DFT results

Task: estimate the r2SCAN result for Ba4Mn3ScO12 (space group R-3m).
Answer: atomic volume 13.2 Å3/atom

Q: What does r2SCAN give for a random alloy of CuIn0.5Sc0.5O2 (space group R-3m)?
A: The atomic volume is 13.2 Å3/atom.

Task: estimate the r2SCAN result for AgCu2PS4 (space group Pmn21).
Answer: atomic volume 18.5 Å3/atom

Task: estimate the r2SCAN result for Sm2CoScO6 (space group P21/c).
Answer: atomic volume 11.5 Å3/atom

Q: What does r2SCAN give for a random alloy of Co0.5Sc0.5Pt3 (space group Pm-3m)?
A: The atomic volume is 15.2 Å3/atom.

Q: What does r2SCAN give for delafossite CuAlO2 (space group R-3m)?
A: The atomic volume is 9.9 Å3/atom.
Experimentally, it has a volume of 10.04 Å³/atom (diffraction).

Q: What does r2SCAN give for a random alloy of Sr0.75Ba0.25Bi2Ta2O9 (space group I4/mmm) (remark: The cell didn't keep the structure that is given, since the atoms of one kind of site moved 0.44 Å together, so its values are those of a distorted form)?
A: The atomic volume is 13.9 Å3/atom.

Task: estimate the r2SCAN result for GaAl3N4 (space group Pm).
Answer: atomic volume 10.7 Å3/atom

Q: What does r2SCAN+U give for BaNd2Mn2O7 (space group I4/mmm)?
A: The atomic volume is 13.1 Å3/atom.

Q: What does r2SCAN give for NbSiAs (space group P4/nmm)?
A: The atomic volume is 16.2 Å3/atom.
Measurements on it find a volume of 16.04 Å³/atom (diffraction).

Q: What does r2SCAN give for pyrite-type MnSe2 (space group Pa-3)?
A: The atomic volume is 21.9 Å3/atom.
Measurements on MnSe2 (Pa-3) find a volume of 22.02 Å³/atom (diffraction).

Task: estimate the r2SCAN result for a random alloy of Ni3Si0.5Sn0.5 (space group Pm-3m).
Answer: atomic volume 11.5 Å3/atom

Task: estimate the r2SCAN+rVV10 result for chromium germanium tritelluride (CrGeTe3) (space group R-3).
Answer: atomic volume 28.3 Å3/atom
Experimentally, it has a volume of 27.36 Å³/atom (270 K, diffraction).

Task: estimate the r2SCAN+rVV10 result for Ba4PN (space group P2/m).
Answer: atomic volume 42.0 Å3/atom

Q: What does r2SCAN+U give for A-site-ordered perovskite BaLaCo2O6 (space group P4/mmm)?
A: The atomic volume is 12.0 Å3/atom.

Q: What does r2SCAN give for La3FeInS7 (space group P63)?
A: The atomic volume is 23.7 Å3/atom.
Experiment gives it a volume of 23.27 Å³/atom (173 K, diffraction).

Q: What does r2SCAN give for a random alloy of Nb0.75Gd0.25B2 (space group P6/mmm)?
A: The atomic volume is 9.9 Å3/atom.

Q: What does r2SCAN give for NiIr3O6 (space group P2/m)?
A: The atomic volume is 11.0 Å3/atom.

Q: What does r2SCAN+U give for a random alloy of Ca0.875Y0.125VO3 (space group Pnma)?
A: The atomic volume is 10.8 Å3/atom.

Q: What does r2SCAN+rVV10 give for Li2Nb4O11 (space group C2/m)?
A: The atomic volume is 13.6 Å3/atom.

Task: estimate the r2SCAN+U result for iron(III) sulfate fluoride (Fe(SO4)F) (space group C2/c).
Answer: atomic volume 11.9 Å3/atom

Task: estimate the r2SCAN+rVV10 result for a random alloy of Cu2GeTe0.733S2.267 (space group Imm2).
Answer: atomic volume 19.9 Å3/atom

Q: What does r2SCAN give for a random alloy of Gd0.75Y0.25VO4 (space group I41/amd)?
A: The atomic volume is 13.6 Å3/atom.

Q: What does r2SCAN+rVV10 give for KTl2TaBr8 (space group P-1)?
A: The atomic volume is 34.0 Å3/atom.